First-principles data

We ran DFT (r2SCAN) on GdYTi3N5 (gadolinium yttrium titanium nitride) (space group R3m) (remark: the magnetic order is undecided) and found that its maximum atomic magnetic moment μ_max is 6.88 μB, its spontaneous magnetization is 0.00 T and its magnitude of the spin polarisation P at the Fermi energy is 0.0 %.
When CuCrF6 (copper chromium fluoride) (space group R-3) is calculated with r2SCAN+U, the maximum atomic magnetic moment μ_max is 2.18 μB, the spontaneous magnetization is 0.13 T and the energy advantage of parallel spin alignment over the best alternative arrangement is -181 meV per magnetic atom.
When CsK2CrO4 (cesium potassium chromium oxide) (space group I-42m) is calculated with r2SCAN+U (remark: the magnetic order is undecided), the maximum atomic magnetic moment μ_max is 0.78 μB, the spontaneous magnetization is 0.07 T and the energy advantage of parallel spin alignment over the best alternative arrangement is 0.0 meV per magnetic atom.
We ran DFT (r2SCAN) on K3NiO2 (potassium nickel oxide) (space group P42/mnm) and found that its maximum atomic magnetic moment μ_max is 0.82 μB, its spontaneous magnetization is 0.09 T and its energy advantage of parallel spin alignment over the best alternative arrangement is 0.0 meV per magnetic atom.
When Y2AlCrO6 (yttrium aluminum chromium oxide) (space group P21/c) is calculated with r2SCAN+U (remark: the magnetic order is undecided), the maximum atomic magnetic moment μ_max is 2.40 μB, the spontaneous magnetization is 0.33 T and the energy advantage of parallel spin alignment over the best alternative arrangement is 0.0 meV per magnetic atom.
We ran r2SCAN+U+rVV10 on Na3Cu2V3F22 (space group P-1) and found that its maximum atomic magnetic moment μ_max is 0.79 μB and its spontaneous magnetization is 0.00 T.
We ran DFT (PBE) on Mn4OS3 (space group R3m) and found that its maximum atomic magnetic moment μ_max is 3.55 μB and its spontaneous magnetization is 0.73 T.
We ran DFT (PBE) on GdOs2B2 (gadolinium osmium boride) (space group Fddd) and found that its maximum atomic magnetic moment μ_max is 6.90 μB, its spontaneous magnetization is 1.09 T, its magnitude of the spin polarisation P at the Fermi energy is 12 % and its energy advantage of parallel spin alignment over the best alternative arrangement is 1 meV per magnetic atom.
We ran r2SCAN+rVV10 on TiSeI (space group P21/m) and found that its maximum atomic magnetic moment μ_max is 0.73 μB, its spontaneous magnetization is 0.00 T and its magnitude of the spin polarisation P at the Fermi energy is 0.0 %.
We ran DFT (r2SCAN) on Li3Mn2Nb3O12 (space group R3) (remark: the magnetic order is undecided) and found that its maximum atomic magnetic moment μ_max is 4.00 μB, its spontaneous magnetization is 0.11 T and its energy advantage of parallel spin alignment over the best alternative arrangement is -42 meV per magnetic atom.
We ran DFT (r2SCAN) on CaCrF5 (space group C2/c) and found that its maximum atomic magnetic moment μ_max is 2.36 μB, its spontaneous magnetization is 0.00 T and its energy advantage of parallel spin alignment over the best alternative arrangement is -3 meV per magnetic atom.
We ran DFT (r2SCAN) on KFeRuF7 (potassium iron ruthenium fluoride) (space group Imma) and found that its maximum atomic magnetic moment μ_max is 3.83 μB, its spontaneous magnetization is 0.00 T and its energy advantage of parallel spin alignment over the best alternative arrangement is -16.4 meV per magnetic atom.
We ran DFT (r2SCAN) on V6O13 (vanadium oxide) (space group C2/m) and found that its maximum atomic magnetic moment μ_max is 1.02 μB, its spontaneous magnetization is 0.21 T, its magnitude of the spin polarisation P at the Fermi energy is 100 % and its energy advantage of parallel spin alignment over the best alternative arrangement is 10 meV per magnetic atom.
When K3CrAs2 (space group Ibam) is calculated with DFT (r2SCAN), the maximum atomic magnetic moment μ_max is 3.17 μB, the spontaneous magnetization is 0.18 T, the magnitude of the spin polarisation P at the Fermi energy is 100 % and the energy advantage of parallel spin alignment over the best alternative arrangement is 5.1 meV per magnetic atom.
We ran DFT (r2SCAN) on LiCrSe2 (lithium chromium selenide) (space group Fd-3m) and found that its maximum atomic magnetic moment μ_max is 2.97 μB, its spontaneous magnetization is 0.47 T and its energy advantage of parallel spin alignment over the best alternative arrangement is 13.2 meV per magnetic atom.
We ran DFT (r2SCAN) on VMn2 (space group I4/mmm) and found that its maximum atomic magnetic moment μ_max is 3.42 μB, its spontaneous magnetization is 0.00 T and its magnitude of the spin polarisation P at the Fermi energy is 0.0 %.
We ran DFT (r2SCAN) on KMnF4 (potassium manganese fluoride) (space group R-3) and found that its maximum atomic magnetic moment μ_max is 3.19 μB and its spontaneous magnetization is 0.51 T. Experimentally, KMnF4 (P21/c) has an ordered moment of 2.83 μB (for Mn, 1.5 K, neutron powder diffraction).
When intermetallic Gd2Pd3Pt3 (space group Im-3m) is calculated with DFT (r2SCAN) (remark: the magnetic order is undecided), the maximum atomic magnetic moment μ_max is 7.01 μB, the spontaneous magnetization is 0.00 T, the magnitude of the spin polarisation P at the Fermi energy is 0.0 % and the energy advantage of parallel spin alignment over the best alternative arrangement is -1 meV per magnetic atom.
We ran r2SCAN+U+rVV10 on RuMoCl6 (ruthenium molybdenum chloride) (space group C2) (remark: the magnetic order is undecided) and found that its maximum atomic magnetic moment μ_max is 2.12 μB, its spontaneous magnetization is 0.00 T and its energy advantage of parallel spin alignment over the best alternative arrangement is -1 meV per magnetic atom.
When intermetallic NaCa2Cd (space group Fm-3m) is calculated with DFT (r2SCAN), the maximum atomic magnetic moment μ_max is 0.13 μB, the spontaneous magnetization is 0.06 T, the magnitude of the spin polarisation P at the Fermi energy is 5 % and the energy advantage of parallel spin alignment over the best alternative arrangement is 4 meV per magnetic atom.
We ran DFT (r2SCAN) on PaPtSi (protactinium platinum silicide) (space group P63/mmc) and found that its maximum atomic magnetic moment μ_max is 0.29 μB, its spontaneous magnetization is 0.08 T, its magnitude of the spin polarisation P at the Fermi energy is 29 % and its energy advantage of parallel spin alignment over the best alternative arrangement is 3.3 meV per magnetic atom.
We ran DFT (r2SCAN) on intermetallic Gd2NiCu (space group Amm2) and found that its maximum atomic magnetic moment μ_max is 7.17 μB, its spontaneous magnetization is 2.07 T, its magnitude of the spin polarisation P at the Fermi energy is 14 % and its energy advantage of parallel spin alignment over the best alternative arrangement is 0.0 meV per magnetic atom.
When Sr2Mn4GeP3 (space group P4/mmm) is calculated with DFT (r2SCAN), the maximum atomic magnetic moment μ_max is 3.68 μB, the spontaneous magnetization is 0.00 T, the magnitude of the spin polarisation P at the Fermi energy is 0.0 % and the energy advantage of parallel spin alignment over the best alternative arrangement is -357 meV per magnetic atom.
When LaCrOTe2 (space group Pnma) is calculated with DFT (r2SCAN), the maximum atomic magnetic moment μ_max is 2.63 μB, the spontaneous magnetization is 0.00 T and the energy advantage of parallel spin alignment over the best alternative arrangement is -7 meV per magnetic atom.